{"formula": "ordered Si₀.₅Ge₀.₅", "sg": "P3m1", "xc": "DFT (PBE)", "cell length a [angstrom]": 3.948, "c-axis lattice parameter [angstrom]": 6.501}
{"formula": "Ge3 La1 Rh1 (100)", "sg": "I4mm", "case": "thickness t = 8.9 Å", "xc": "DFT-LDA", "calculated electronic band gap [eV]": 0.00, "expt.": "bulk Ge3 La1 Rh1 (I4mm): band gap = 0 eV (a metal, no gap)"}
{"formula": "Cu1 La1 O1 S1 (11-20)", "sg": "P-6m2", "case": "thickness t = 4.0 Å", "xc": "HSE06 hybrid DFT", "conduction band minimum below the vacuum level [eV]": 1.50}
{"formula": "Fe3 Ni2 (001)", "sg": "Immm", "case": "thickness t = 20.0 Å", "xc": "DFT (PBE)", "net magnetization [μ_B/atom]": 1.86}
{"formula": "In3GaN3As", "sg": "P3m1", "case": "neutral Ga vacancy, 32-atom cell", "xc": "HSEsol", "calculated energy of the lowest unoccupied state relative to the highest occupied state [eV]": 0.000}
{"formula": "Al4 As1 P1 S3", "sg": "P-6m2", "xc": "PBE+D3", "ΔEf [eV per atom]": -0.50}
{"formula": "Pb3 S3 Sn1 Te1", "sg": "P4/mmm", "xc": "MACE-MPA-0 (machine-learned potential)", "volume [A^3/atom]": 28.7}
{"formula": "ordered GeS₀.₅Se₀.₅", "sg": "Pmc2₁", "case": "free-standing 2D crystal, 2 monolayers", "xc": "HSE06@PBE", "calculated smallest direct gap [eV]": 1.667, "expt.": "bulk GeS0.5Se0.5 (alloy, Pnma): smallest direct gap = 1.38 eV (polarised absorption and photoreflectance)"}
{"formula": "ordered In₀.₅Ga₀.₅S", "sg": "Pmn2₁", "xc": "WC", "electron effective mass [mₑ]": 0.29}
{"formula": "S1 Se1 Sn1", "sg": "P3m1", "case": "free-standing 2D crystal, layer count 1", "xc": "DFT-LDA", "ΔEf [eV per atom]": -0.34}
{"formula": "Ge1 Se6 Sn2", "sg": "C2/m", "case": "Fᵢ×, supercell size: 27 atoms", "xc": "DFT-LDA", "calculated energy of the lowest unoccupied state relative to the highest occupied state [eV]": 0.000}
{"formula": "C2 N1 Ta6", "sg": "P312", "case": "V(C)× (site 2 of 2), supercell size: 27 atoms", "xc": "PW91", "DOS within ~0.4 eV of EF [states/eV per atom]": 0.375}